{"formula": "tetragonal Al2 Ga1 N3", "sg": "I-4m2", "xc": "DFT-PBEsol", "calculated smallest direct gap [eV]": 3.161, "experimental value": "Al2 Ga1 N3 (alloy, P63mc): band gap 4.87 eV (film, optical transmittance and reflectance)"}
{"formula": "KTaO3", "sg": "Pm-3m", "case": "-2% biaxial strain in the (001) plane", "xc": "DFT-r2SCAN", "energy relative to the unstrained cell [meV/atom]": 18.17, "mean in-plane stress, positive in tension [GPa]": -11.60}
{"formula": "tetragonal lanthanum nickel borocarbide (LaNi2B2C)", "sg": "I4/mmm", "xc": "DFT-PBEsol", "bulk modulus [GPa]": 181}
{"formula": "rutile SnO2", "sg": "P42/mnm", "case": "at 1.5 GPa", "xc": "PBEsol on HSE06 bands + SOC", "electron mobility at 300 K (mean over directions) [cm²/(V s)]": 334.9, "electron mobility at 300 K (in the basal plane) [cm²/(V s)]": 286.3, "electron mobility at 300 K (along c) [cm²/(V s)]": 432.0, "experimental value": "SnO2 (P42/mnm) at ambient pressure: electron mobility 260 cm²/(V s) (approximate); SnO2 (rutile, P42/mnm): electron mobility 240 cm²/(V s) (highest reported, undoped)"}
{"formula": "C54 TiSi2", "sg": "Fddd", "case": "-0.75% uniaxial strain along [010]", "xc": "DFT-PBE", "density of states within about 0.2 eV of the Fermi level [states/eV per atom]": 0.371, "energy relative to the unstrained cell [meV/atom]": 0.844, "uniaxial stress, positive in tension [GPa]": -2.416}
{"formula": "rocksalt calcium sulphide", "case": "+1.6% biaxial strain in the (111) plane", "xc": "LDA (VWN)", "calculated smallest direct gap [eV]": 2.878, "experimental value": "unstrained CaS (NaCl type, Fm-3m): smallest direct gap 5.34 eV (single crystal, 2 K, direct gap at X point)"}
{"formula": "tetragonal Mo1 W2", "sg": "I4/mmm", "xc": "DFT-PBEsol", "density [g/cm³]": 16.49, "mean distance to the nearest neighbour [Å]": 2.723, "lattice constant a [Å]": 3.145, "lattice constant c [Å]": 9.438, "mean distance from the Mo site to its 8 nearest neighbours [Å]": 2.723}
{"formula": "trigonal Be1 Cd1 S1 Se1", "sg": "P3m1", "case": "-2.25% biaxial strain in the (0001) plane", "xc": "optB86b-vdW", "hole mass (harmonic mean over directions) [m_e]": 0.303, "energy relative to the unstrained cell [meV/atom]": 7.601, "mean in-plane stress, positive in tension [GPa]": -2.513}
{"formula": "cubic Ru1 Si1 W1", "sg": "F-43m", "xc": "DFT (LDA)", "Poisson's ratio (Hill average)": 0.345, "longitudinal speed of sound in a polycrystal [km/s]": 5.792, "transverse speed of sound in a polycrystal [km/s]": 2.819, "elastic Debye temperature [K]": 376.2}
{"formula": "hexagonal niobium diboride", "case": "at 6 GPa", "xc": "DFT (LDA)", "density of states within about 0.2 eV of the Fermi level [states/eV per atom]": 0.319, "mean Fermi velocity [10⁵ m/s]": 8.658}
{"formula": "antifluorite sodium selenide", "case": "-3% uniaxial strain along [001]", "xc": "GW (G0W0@PBE)", "calculated smallest direct gap [eV]": 3.634}
{"formula": "trigonal Al1 N3 Sc2", "sg": "P-3m1", "case": "+3% biaxial strain in the (10-10) plane", "xc": "DFT-PBEsol", "calculated smallest direct gap [eV]": 1.633}
{"formula": "NiAs-type magnesium selenide", "xc": "DFT-PBEsol", "shear modulus (Hill average) [GPa]": 35.23, "Young's modulus (Hill average) [GPa]": 89.44, "energy relative to the rocksalt structure [meV/atom]": 9.47, "Poisson's ratio (Hill average)": 0.269, "longitudinal speed of sound in a polycrystal [km/s]": 5.142}
{"formula": "tetragonal Br1 Cl1 H2 Sr2", "sg": "P4mm", "xc": "PET-OMAD-S (machine-learned potential)", "shear modulus (Hill average) [GPa]": 20.98, "Young's modulus (Hill average) [GPa]": 52.98, "highest zone-centre vibration of the computed cell [cm⁻¹]": 976.4, "energy of mixing from SrHCl and SrHBr in the P4/nmm structure [meV/atom]": 5.989, "Poisson's ratio (Hill average)": 0.263, "longitudinal speed of sound in a polycrystal [km/s]": 3.999}
{"formula": "Ti2CIn", "sg": "P63/mmc", "xc": "PET-MAD-S 1.6 (machine-learned potential)", "formation energy [eV/atom]": -0.83}
{"formula": "cubic ordered ZnSe0.25S0.75", "sg": "P-43m", "xc": "Stillinger-Weber (force field)", "volume [Å³/atom]": 20.8}
{"formula": "rocksalt yttrium antimonide", "sg": "Fm-3m", "xc": "DFT-PBEsol", "bulk modulus [GPa]": 65, "experimental value": "bulk modulus 58 GPa (synchrotron powder X-ray diffraction under pressure)"}
{"formula": "MgZn2Se2Te", "sg": "P3m1", "xc": "PET-OMAD-S (machine-learned potential)", "formation energy [eV/atom]": -0.73}
{"formula": "hexagonal hafnium indium carbide (Hf2InC)", "sg": "P6_3/mmc", "case": "on the lattice of Ti2InC", "xc": "DFT-PBEsol", "resistivity from phonons at 300 K (in the basal plane) [μΩ cm]": 7.290, "resistivity from phonons at 300 K (along c) [μΩ cm]": 31.13, "electron-phonon coupling constant λ": 0.149, "electrons' mean free path at 300 K [nm]": 17.82, "experimental value": "unstrained Hf2InC (211 MAX phase, P63/mmc): resistivity 55 μΩ cm (300 K)"}
{"formula": "cubic Ge1 Pd1 Ti1", "sg": "F-43m", "xc": "PET-OMAD-S (machine-learned potential)", "shear modulus (Hill average) [GPa]": 49.18, "Young's modulus (Hill average) [GPa]": 131.9, "elastic constant C11 [GPa]": 178.4, "elastic constant C12 [GPa]": 118.4, "elastic constant C44 [GPa]": 68.48, "Poisson's ratio (Hill average)": 0.341}
{"formula": "CdCl2-type cadmium(II) bromide", "case": "+1.5% uniaxial strain along [11-20]", "xc": "r2SCAN+D3(BJ)", "mean electron effective mass [m_e]": 0.29}
{"formula": "trigonal B1 Ga1 P1 Sb1", "sg": "P3m1", "case": "-4.5% uniaxial strain along [0001]", "xc": "MACE-MPA-0 (machine-learned potential)", "energy relative to the unstrained cell [meV/atom]": 17.73, "uniaxial stress, positive in tension [GPa]": -6.292}
{"formula": "ZrTiGe", "sg": "R3m", "xc": "SCAN", "remark": "doubtful: it includes the strain energy of another functional's geometry", "formation energy [eV/atom]": -0.30}
{"formula": "orthorhombic Li5 Na1 S3", "sg": "Imm2", "xc": "DFT-PBEsol", "mean distance from Na to its 4 nearest neighbours [Å]": 2.632}